Calculated properties

Pd₂Cu₂H (P4/mmm)
functional: r2SCAN+rVV10
cell volume per atom: 11 A^3/atom

Cu₄Hg₈Ga₃IrS₁₆ (I-4)
functional: r2SCAN meta-GGA
cell volume per atom: 22 A^3/atom

TiO₂ (Fd-3m)
functional: r2SCAN meta-GGA
cell volume per atom: 24 A^3/atom
expt.: TiO2 (P42/mnm): volume = 10.39 Å³/atom (diffraction)

Sc₂GaP (Cmcm)
functional: r2SCAN meta-GGA
cell volume per atom: 19 A^3/atom

NbPdTe₅ (Pnma)
functional: r2SCAN+rVV10
cell volume per atom: 28 A^3/atom

La₆Rh₃Pd (P2₁/m)
functional: r2SCAN+rVV10
cell volume per atom: 29 A^3/atom

antiperovskite Fe3RhN (Pm-3m)
functional: r2SCAN meta-GGA
cell volume per atom: 11 A^3/atom

Y2Mn2O7 (Fd-3m)
functional: r2SCAN+U
cell volume per atom: 11 A^3/atom
expt.: volume = 11.03 Å³/atom (diffraction)

Cu₃MgFe₂O₈ (R-3m)
functional: r2SCAN+U
cell volume per atom: 10 A^3/atom

Zr₅MoN₆ (C2/m)
functional: r2SCAN meta-GGA
cell volume per atom: 12 A^3/atom

AgHg2InTe4 (I-4)
functional: r2SCAN+rVV10
cell volume per atom: 34 A^3/atom

Sb₄AsTe₇ (P-3m1)
functional: r2SCAN+rVV10
cell volume per atom: 31 A^3/atom

Ba₅Yb₈Zn₄O₂₁ (I4/m)
functional: HSE06 hybrid DFT
cell volume per atom: 14 A^3/atom
expt.: volume = 13.84 Å³/atom (diffraction)

K₃Ta(O₂)₄ (I-42m)
functional: r2SCAN+rVV10
cell volume per atom: 15 A^3/atom

Li7Sr3 (P4/mbm), no spin
functional: r2SCAN+rVV10
cell volume per atom: 32 A^3/atom

Ca₈Mn₈GeSi₇O₃₂ (Cm)
functional: HSE06 hybrid DFT
cell volume per atom: 13 A^3/atom

Hf₃Ge₂ (P4/mbm)
functional: DFT (PBEsol)
cell volume per atom: 18 A^3/atom

orthorhombic Ni₂Ge
functional: r2SCAN meta-GGA
cell volume per atom: 12 A^3/atom

Ba4FeTaO8 (Cmmm)
functional: r2SCAN meta-GGA
cell volume per atom: 16 A^3/atom

MgSiAsP (I2₁2₁2₁)
functional: r2SCAN meta-GGA
cell volume per atom: 22 A^3/atom

ZrNb₅C₅ (Cm)
functional: r2SCAN meta-GGA
cell volume per atom: 13 A^3/atom

Cs2ZrCl6 (Fm-3m)
functional: r2SCAN+rVV10
cell volume per atom: 31 A^3/atom
expt.: volume = 31.31 Å³/atom (diffraction)

Zr₅SnSb₃ (P6₃/mcm)
functional: r2SCAN meta-GGA
cell volume per atom: 22 A^3/atom

BaLaPd₂Sb₂ (P-3m1)
functional: DFT (PBEsol)
cell volume per atom: 27 A^3/atom